{"formula": "L10 CoNi", "xc": "PBEsol", "C12 [GPa]": 95.45, "C13 [GPa]": 174.3, "C33 [GPa]": 345.7, "C44 [GPa]": 164.3, "maximum local spin moment [μ_B]": 1.650, "VRH Poisson's ratio": 0.282, "experiment": "CoNi (alloy, Fm-3m): ordered moment = 1.8 μB (for Co, neutron diffuse scattering)"}
{"formula": "bcc Fe", "sg": "Im-3m", "xc": "PBE", "C12 [GPa]": 151.8, "C44 [GPa]": 102.2, "maximum local spin moment [μ_B]": 2.248, "experiment": "C12 = 135 GPa (single crystal, 293 K), C44 = 116 GPa (α, 298 K), ordered moment = 2.2 μB (for Fe, polarized neutron diffraction)"}
{"formula": "nickel", "sg": "#225", "xc": "PBEsol", "C12 [GPa]": 184.8, "C44 [GPa]": 148.0, "maximum local spin moment [μ_B]": 0.616, "VRH Poisson's ratio": 0.299, "speed of sound (longitudinal, polycrystalline) [km s⁻¹]": 6.265, "S-wave velocity of the polycrystalline material [km s⁻¹]": 3.357, "experiment": "C12 = 150 GPa (fcc, single crystal), C44 = 124.7 GPa (cubic, single crystal, 298 K), ordered moment = 0.62 μB (for Ni, neutron scattering), Poisson's ratio = 0.3 (fcc, 298 K), longitudinal speed of sound = 5.81 km/s (298 K), transverse speed of sound = 3 km/s (approximate)"}
{"formula": "CoCu", "sg": "#187", "xc": "PBEsol", "C12 [GPa]": 174.3, "C13 [GPa]": 103.9, "C33 [GPa]": 329.8, "C44 [GPa]": 54.24, "maximum local spin moment [μ_B]": 1.563, "Drude plasma energy ħω_p averaged over directions [eV]": 6.419}
{"formula": "praseodymium nitride", "sg": "#225", "xc": "PBE", "C12 [GPa]": 69.44, "C44 [GPa]": 66.92, "maximum local spin moment [μ_B]": 1.763, "VRH Poisson's ratio": 0.255, "speed of sound (longitudinal, polycrystalline) [km s⁻¹]": 5.172, "S-wave velocity of the polycrystalline material [km s⁻¹]": 2.967}
{"formula": "fcc cobalt", "xc": "PBE", "C12 [GPa]": 176.2, "C44 [GPa]": 148.8, "maximum local spin moment [μ_B]": 1.700, "VRH Poisson's ratio": 0.293, "speed of sound (longitudinal, polycrystalline) [km s⁻¹]": 6.296, "S-wave velocity of the polycrystalline material [km s⁻¹]": 3.406, "experiment": "C12 = 160 GPa (298 K), C44 = 92 GPa (298 K), Poisson's ratio = 0.337 (β (fcc), 298 K); Co (P63/mmc): transverse speed of sound = 3000 m/s; Co (cubic close-packed (fcc), nanocrystalline, Fm-3m): ordered moment = 1.8 μB (film, 21.6 nm, for Co, 300 K, SQUID magnetometry); Co (hcp, P63/mmc): longitudinal speed of sound = 5730 m/s, or 5.73 km/s (293 K)"}
{"formula": "manganese selenide", "sg": "#225", "xc": "PBE", "remark": "not the ground state", "C12 [GPa]": 27.81, "C44 [GPa]": 30.74, "maximum local spin moment [μ_B]": 4.226, "VRH Poisson's ratio": 0.240, "speed of sound (longitudinal, polycrystalline) [km s⁻¹]": 4.155, "S-wave velocity of the polycrystalline material [km s⁻¹]": 2.431}
{"formula": "fct CoPt", "xc": "PBEsol", "C12 [GPa]": 112.2, "C13 [GPa]": 182.7, "C33 [GPa]": 350.2, "C44 [GPa]": 151.0, "maximum local spin moment [μ_B]": 1.873, "VRH Poisson's ratio": 0.285, "experiment": "ordered moment = 1.7 μB (for Co, on a powder)"}